DFT (r2SCAN) gives Ba3HfTi2O9 in Amm2 (-2.25% biaxial strain in the (010) plane) a mean atomic volume of 13.1 Å3/atom. DFT (r2SCAN) predicts that pseudobrookite TiSc2O5 has a mean atomic volume of 12.6 Å3/atom. PET-MAD-S 1.6 (machine-learned potential) gives triclinic Ga2CdZn3N2O4 in P1, No. 1 (-0.75% [100] uniaxial strain) a mean atomic volume of 12.3 Å3/atom. DFT (PBEsol) predicts that tetragonal HgZn2CdS4 in I-4, No. 82 has a mean atomic volume of 21.9 Å3/atom. PET-OMat-S (machine-learned potential) predicts that monoclinic CsHAs2MoO9 in P21/c, No. 14 has a mean atomic volume of 17.9 Å3/atom. DFT (LDA) predicts that BiTaS4 in P2/m has a mean atomic volume of 21.9 Å3/atom. DFT (r2SCAN) predicts that orthorhombic GaInSc2N4 in Ima2, No. 46 (at 2.5 GPa) has a mean atomic volume of 13.8 Å3/atom. MACE-MPA-0 (machine-learned potential) predicts that triclinic NiCu2Co2 in P-1, No. 2 (ordered P-1 structure with 61% unlike-atom pairs) has a mean atomic volume of 11.3 Å3/atom. DFT (PBEsol) predicts that ScAgAlSn in Pmmm has a mean atomic volume of 18.9 Å3/atom. optPBE-vdW gives rhombohedral MnLa2NiO6 in R-3, No. 148 a mean atomic volume of 11.9 Å3/atom. MACE-MPA-0 (machine-learned potential) gives NiHf in P31m a mean atomic volume of 16.2 Å3/atom. DFT (r2SCAN) gives SiTa in I-4m2 a mean atomic volume of 16.7 Å3/atom. hybrid DFT (HSE06) predicts that Th2NAsO in P3m1 has a mean atomic volume of 19.7 Å3/atom. DFT (r2SCAN) gives Ca3Mg in Cmcm a mean atomic volume of 38.3 Å3/atom. DFT (r2SCAN) gives Pd2MnGa in Fm-3m (at 5 GPa) a mean atomic volume of 14.2 Å3/atom. DFT (PBEsol) predicts that tetragonal Pd6YSb in P4/mmm, No. 123 (-1.2% [001] uniaxial strain) has a mean atomic volume of 16.2 Å3/atom. PET-OMat-S (machine-learned potential) predicts that tetragonal WV4 in I4/m, No. 87 has a mean atomic volume of 14.0 Å3/atom. hybrid DFT (HSE06) gives tetragonal NbCo2Ge2 in I4/mmm, No. 139 a mean atomic volume of 13.5 Å3/atom. DFT (PBEsol) predicts that tetragonal Ir4LaCaAs4 in P4/mmm, No. 123 has a mean atomic volume of 18.8 Å3/atom. vdW-DF3-opt1 gives tetragonal Zn3BeTe4 in I-42m, No. 121 a mean atomic volume of 26.2 Å3/atom. rVV10 gives monoclinic C4H11NO2 in P21/c, No. 14 a mean atomic volume of 7.6 Å3/atom. When it is measured, the volume is 7.95 Å³/atom (200 K, diffraction). DFT (PBEsol) predicts that MgCd3Te4 in Fmm2 has a mean atomic volume of 34.1 Å3/atom. TM gives Sb2Te3 in R-3c (-1% uniaxial strain along [1-100]) a mean atomic volume of 35.5 Å3/atom. As measured, unstrained Sb2Te3 (R-3m) has a volume of 31.24 Å³/atom (diffraction). PET-OMat-S (machine-learned potential) predicts that monoclinic Zn2Hg4CdBeTe8 in Cm, No. 8 (at 2 GPa) has a mean atomic volume of 31.4 Å3/atom. MACE-MPA-0 (machine-learned potential) predicts that TiSn3S8 in R-3m (+2% biaxial strain in the (11-20) plane) has a mean atomic volume of 23.6 Å3/atom. DFT (PBEsol) gives orthorhombic PbTi5 in Cmmm, No. 65 (biaxial ε∥ = +1%, (001) plane) a mean atomic volume of 17.8 Å3/atom. MACE-MPA-0 (machine-learned potential) gives cubic Li7Pt in Fm-3m, No. 225 (biaxial ε∥ = +2%, (001) plane) a mean atomic volume of 15.9 Å3/atom. r²SCAN+rVV10 gives C2H5N7O4 in P21/c (at 0.5 GPa) a mean atomic volume of 8.8 Å3/atom. As measured, C2H5N7O4 (P21/c) at ambient pressure has a volume of 9.37 Å³/atom (153 K, diffraction). r²SCAN+SOC predicts that tetragonal AlZn4Rh5 in P4/mmm, No. 123 has a mean atomic volume of 13.3 Å3/atom. SevenNet-l3i5 (machine-learned potential) predicts that monoclinic VTi3B4 in Cm, No. 8 (+1.5% [100] uniaxial strain) has a mean atomic volume of 10.2 Å3/atom. PET-MAD-S 1.6 (machine-learned potential) gives Li2CaAsP in I4mm a mean atomic volume of 18.1 Å3/atom. DFT (r2SCAN) gives cubic CuLi7 in Fm-3m, No. 225 a mean atomic volume of 16.8 Å3/atom.